Computed values

* C4H21NO6 (P2_1/m, #11), at 1 GPa: r²SCAN+D4 average volume per atom 7.2 Å^3/atom [experimental value: C4H21NO6 (P21/m) at ambient pressure: volume = 8.44 Å³/atom (190 K, diffraction)]
* MoHf4 (R-3m, #166): optPBE-vdW average volume per atom 20.8 Å^3/atom
* boron monoselenide (BSe) (P6_3/mmc, #194): r²SCAN+rVV10 average volume per atom 13.3 Å^3/atom
* B3AlN3As (Pmm2, #25): DFT (r2SCAN) average volume per atom 10.1 Å^3/atom
* neptunium monophosphide (NpP) (P6_3/mmc, #194): PET-OMat-S (machine-learned potential) (remark: doubtful: it relaxed to a cell whose proportions differ from the given one's by over 8%) average volume per atom 22.7 Å^3/atom
* NiCo (Pmma, #51), at 20 GPa: EAM (force field) average volume per atom 10.0 Å^3/atom
* W2S3Se (R3m), R3m order with 5% unlike pairs: rVV10 average volume per atom 19.2 Å^3/atom
* Pt5Au3 (R-3m): DFT (PBEsol) average volume per atom 15.7 Å^3/atom
* RhHfLiGe (F-43m, #216): DFT (r2SCAN) average volume per atom 14.9 Å^3/atom
* Cu3MnTe4 (P-43m, #215): PET-OMat-S (machine-learned potential) average volume per atom 26.0 Å^3/atom
* triclinic copper tungstate, at 6 GPa: DFT (r2SCAN) (remark: doubtful: the cell's symmetry or starting geometry may have kept it from a lower structure) average volume per atom 10.4 Å^3/atom [experimental value: CuWO4 (P-1) at ambient pressure: volume = 11.10 Å³/atom (diffraction)]
* Al6PAs5 (R3): hybrid DFT (HSE06) average volume per atom 22.4 Å^3/atom
* MoNb5C3N3 (P3m1, #156): DFT (r2SCAN) average volume per atom 11.0 Å^3/atom
* Mo2Sn2Se3Te5 (Cm, #8), at 8 GPa: rev-vdW-DF2 average volume per atom 23.3 Å^3/atom
* Ta5Rh (Cmmm), +3% uniaxial strain along [100]: DFT (r2SCAN) average volume per atom 17.3 Å^3/atom
* InScTe2 (R-3m, #166): DFT (r2SCAN) average volume per atom 30.8 Å^3/atom